Computed values

Calculations on yttrium fluoride (YF3) in Pnma (+1.5% biaxial strain parallel to (001)) with PBE yield a longest Y bond length in the first coordination shell of 2.388 Å and a strain along the (001) plane normal of -3.259 %.

With PBEsol, we obtain for GaYN2 in P3m1 (under biaxial strain of +2.4% in the (0001) plane, other dimensions fixed) an energy difference ΔE with respect to the unstrained lattice of 13.88 meV/atom and an average in-plane stress (tensile positive) of 6.030 GPa.

Calculations on Ge3Hf3N8 in R-3m with SevenNet-l3i5 (machine-learned potential) yield a c44 of 91.69 GPa, a ν_VRH of 0.263, a longitudinal wave velocity of the polycrystalline aggregate of 6.109 km/s, a transverse sound velocity vt of the polycrystalline aggregate of 3.462 km/s and an elastic-constant Debye temperature TD of 501.7 K.

Measurements on unstrained MgGeO3 (C2/c) find a volume of 10.88 Å³/atom (293 K, diffraction). With rigid-ion Morse (force field), we obtain for perovskite MgGeO3 in Pnma (-0.5% biaxial strain in the (001) plane) an average volume per atom of 9.3 Å^3/atom.

Measurements on Bi2S3 (Pnma) find a volume of 25.11 Å³/atom (diffraction). With PET-OMat-S (machine-learned potential), we obtain for orthorhombic bismuth sulfide an average volume per atom of 26.4 Å^3/atom.

Calculations on RbCsGe2Cl6 in Pm (uniaxially strained by +0.8% along [100]) with revPBE+D3(BJ) yield an effective mass of electrons of 1.40 m0.

Calculations on Sn3Ni14Ho2 in R-3m with PBE yield an a of 8.577 Å and a c-axis lattice parameter of 12.66 Å.

With r²SCAN, we obtain for an isolated sheet of ReMoS4 a work function of 4.54 eV.

With PET-OMat-S (machine-learned potential), we obtain for Ti2Co3PtSi2 in Pm a lowest zone-center optical phonon frequency (negative if imaginary) of 70.51 1/cm.

With MACE-MPA-0+D3(BJ) (machine-learned potential), we obtain for Mo3WS8 in Imm2 a B0 of 74 GPa.

In experiments on unstrained PbFCl (P4/nmm), the band gap is 5.2 eV (single crystal, reflection spectroscopy). Calculations on matlockite (PbFCl) in P4/nmm (-2.25% biaxial strain in the (001) plane, other dimensions held) with LDA yield a computed band gap of 3.19 eV.

With EAM (force field), we obtain for L12 FeNi3 in Pm-3m (+0.5% uniaxial strain along [001]) an energy difference ΔE with respect to the unstrained lattice of 0.191 meV/atom and a uniaxial stress σ (positive in tension) of 1.180 GPa.

With MACE-MPA-0+D3(BJ) (machine-learned potential), we obtain for HfZrPbMgO6 in I-4 a ΔHf of -2.88 eV per atom.

Calculations on PbLaScO4 in I4mm (-1.5% uniaxial strain along [001]) with PBE yield an effective mass of electrons of 0.52 m0.

Calculations on In2Sn in Fm-3m with PET-OMAD-S (machine-learned potential) (remark: without LO-TO splitting) yield a highest optical phonon frequency at Γ of 106 1/cm.

In experiments on MnCO3 (R-3c), a = 4.772, c = 15.637 Å (diffraction) and the density is 3.7 g/cm³ (rhodochrosite, at STP). Calculations on rhodochrosite (manganese carbonate) with PBE yield an a of 4.800 Å, a c-axis lattice parameter of 15.80 Å, a D_calc of 3.633 g/cm^3 and a ⟨dNN⟩ of 1.478 Å.

With r²SCAN, we obtain for K2Ge2Si2O7 in P-3m1 a computed smallest direct gap of 4.157 eV.

Calculations on a sheet of MoS2 with PBEsol yield an effective mass of electrons of 0.44 m0.

Calculations on InB3Al2N6 in Cm with LDA (remark: doubtful: it includes the strain energy of another functional's geometry) yield a ΔHf of -0.98 eV per atom.

With r²SCAN, we obtain for TlCu2Se2O10 in C2/m a maximum spin magnetic moment on a single atom of 0.377 μ_B.

With revTPSS, we obtain for NiFe3B2 in Fmm2 a magnetic moment of 1.06 μB/atom.

With PBE, we obtain for Co3Fe13 in P4/mmm (-3% biaxial strain parallel to (001)) a computed band gap of 0.00 eV.

Calculations on Ta3SbO10 in Pmm2 with mBJ yield a computed smallest direct gap of 2.905 eV.

Calculations on Si2CGe in P3m1 (uniaxially strained by +2.4% along [11-20], zero transverse strain) with PBEsol (remark: doubtful) yield an energy difference ΔE with respect to the unstrained lattice of 4.004 meV/atom.